Calculated properties

## Al2Be3EuO7 (space group R3m, no. 160)
DFT-PBEsol results
energy to lift an f electron into the empty bands, in the Hubbard-I limit: 3.2 eV

## Bi3O4PbTe2 (space group Amm2, no. 38)
DFT-r2SCAN results
volume: 21.6 Å³ per atom

## Br2FrRa2Sb (space group P63/mmc, no. 194)
r2SCAN+rVV10 results
formation energy: -1.76 eV per atom

## O6Rb4 (space group Fdd2, no. 43)
DFT-r2SCAN results
net magnetic moment: 0.00 μB per atom

## AsGd2LiO6 (space group P21/c, no. 14)
DFT-PBE results
calculated least direct gap: 3.31 eV

## Rb6K3Rh2O9 (space group C2/m)
DFT-r2SCAN results
volume: 20.1 Å³ per atom

## KPt2S3 (space group R-3m, no. 166)
the RPA on the volume (on PBEsol's orbitals) results
volume by the RPA: 22.77 Å³ per atom
measured: volume = 22.63 Å³/atom (diffraction)

## Cs3F4O5V2 (space group P-1, no. 2)
DFT-HSE06 results
calculated band gap: 4.02 eV